Task: estimate the r²SCAN result for HgZn3Te4 in I-42m (elements: metals).
Answer: energy of the cheapest swap of two unlike atoms 0.03 eV

Experimentally, the (100) surface of Sb2Se3 (Pnma) has an ionisation energy of 5.13 eV (orthorhombic, Pbnm setting, (100) face, XPS valence band edge and secondary electron cut-off).
Task: estimate the r2SCAN+rVV10 result for orthorhombic antimony(III) selenide(100) surface.
Answer: ionization energy 5.32 eV

Task: estimate the r²SCAN result for NpCo2Si2 in I4/mmm.
Answer: density 9.27 g/cm³, energy above competing phases -64 meV/atom, cohesive energy 5.23 eV/atom and states at Fermi level 0.51 per eV per atom

Task: estimate the HSEsol result for CuIn₁₅S₁₆Te₈ in Cm.
Answer: energy of formation -0.51 eV/atom